Simulation summary

[rVV10] GeY2Sb2Te7 in P3m1 (remark: doubtful: it includes the strain energy of another functional's geometry): formation energy = -0.62 eV per atom
[DFT-PBEsol] antiperovskite Mn₃GaC, spins ferromagnetic: volume = 10.6 Å³ per atom; vs experiment: Mn3GaC (Pm-3m): volume 11.83 Å³/atom (diffraction)